Task: estimate the DFT-HSE06 result for Sr₂OsH₆ (space group Fm3̄m).
Answer: calculated least direct gap 3.73 eV

Task: estimate the DFT-HSE06 result for wurtzite aluminum phosphide (space group P6₃mc).
Answer: calculated least direct gap 3.20 eV, density 2.34 g/cm³ and energy above competing phases -563 meV/atom
In the lab, AlP (cubic, F-43m) shows a smallest direct gap of 3.6 eV (4.2 K, at Γ point). In the lab, AlP (zincblende, F-43m) shows a density of 2.42 g/cm³ (298 K).

Q: What does PBEsol+U+V (U and V by linear response) give for Bi₄Mn₂Fe₂O₁₁ (space group P1) (element: Mn)?
A: The largest moment of an atom by PBEsol+U+V is 4.05 μB.

Q: What does DFT-r2SCAN give for BaCeO3 (space group Pnma)?
A: The bulk modulus is 120 GPa.

Q: What does DFT-PBE give for Rb₂SrCaF₆ (space group Fm3̄m)?
A: The density is 3.42 g/cm³, the energy above competing phases is 23 meV/atom and the cohesive energy is 4.61 eV/atom.

Q: What does r2SCAN+D4 give for BiTeCl (space group P63mc)?
A: The density is 6.15 g/cm³ and the energy above competing phases is -32 meV/atom.

Task: estimate the DFT-r2SCAN result for AgI (space group P42/mmc).
Answer: density 5.38 g/cm³, energy above competing phases 91 meV/atom and cohesive energy 2.28 eV/atom
Measurements on AgI (phase not stated) find a density of 5.71 g/cm³ (298 K) and a cohesive energy of 2.3 eV per atom.

Q: What does DFT-r2SCAN give for Na₃AuO₂ (space group Fmmm)?
A: The calculated band gap is 1.5 eV.

Task: estimate the DFT-r2SCAN result for SrYbCuS₃ (space group Cmcm).
Answer: volume 21 Å³ per atom

Task: estimate the DFT-PBEsol result for CsPaF₆ (space group R3̄).
Answer: magnetic moment 0.0 μB per atom

Q: What does DFT-r2SCAN give for BaSrFe₄O₈ (space group Cmc2₁)?
A: The volume is 15 Å³ per atom.
Experiment gives BaSrFe4O8 (P-31m) a volume of 14.88 Å³/atom (diffraction).

Q: What does r2SCAN+rVV10 give for NaBa₂ThAs₃ (space group Cc)?
A: The formation energy is -1.3 eV per atom.

Task: estimate the r2SCAN+rVV10 result for Cs₂PdH₄ (space group P4₂/mnm).
Answer: density 3.79 g/cm³, energy above competing phases -23 meV/atom and cohesive energy 2.54 eV/atom

Task: estimate the DFT-r2SCAN result for spinel zinc ferrite (space group Fd3̄m).
Answer: shear modulus 71 GPa and Young's modulus 188 GPa
Measurements on it find a shear modulus of 62.5 GPa (single crystal, Hill average of ultrasonic elastic constants of Watanabe et al.).

Q: What does DFT-r2SCAN give for ErReSi₃ (space group P6₃/mmc) (remark: 4f levels left out)?
A: The calculated band gap is 0.0 eV.

Q: What does r2SCAN+rVV10 give for Tl₂AgCuTe₂ (space group Pmc2₁)?
A: The formation energy is -0.2 eV per atom.

Task: estimate the DFT-r2SCAN result for MgCdSi2P4 (space group Pc) (gap: HSE06, wavelength: 589, thickness: 500).
Answer: calculated Kane energy of the transition across the least direct gap 0.00 eV

Task: estimate the DFT-r2SCAN result for BaCu₆O₈ (space group Cmmm).
Answer: largest atomic moment 0.50 μB, magnetisation 0.00 T, size of the spin polarisation at Fermi level 98 % and lead of parallel spins over the best other order -16.6 meV per magnetic atom

Q: What does DFT-r2SCAN give for Tl₂CrCl₄ (space group I4/mmm)?
A: The largest atomic moment is 3.48 μB, the magnetisation is 0.24 T and the lead of parallel spins over the best other order is 0.0 meV per magnetic atom.

Q: What does DFT-PBE give for Li₇CuGe₂ (space group R3̄m)?
A: The formation energy is -0.3 eV per atom.

Task: estimate the r2SCAN+rVV10 result for Hg₂CdZnPo₄ (space group I4̄2m).
Answer: bulk modulus 34 GPa

Q: What does DFT-r2SCAN give for Ti₄Se₅ (space group P1̄)?
A: The density is 5.45 g/cm³, the energy above competing phases is 103 meV/atom and the cohesive energy is 4.73 eV/atom.

Q: What does DD-r2SCANH give for LBO (lithium triborate) (space group Pna2₁)?
A: The excess of the least direct gap over the band gap by DD-r2SCANH is 0.00 eV.

Q: What does DD-r2SCANH give for Al₃B₂P₅O₂₀ (space group P1)?
A: The excess of the least direct gap over the band gap by DD-r2SCANH is 0.03 eV.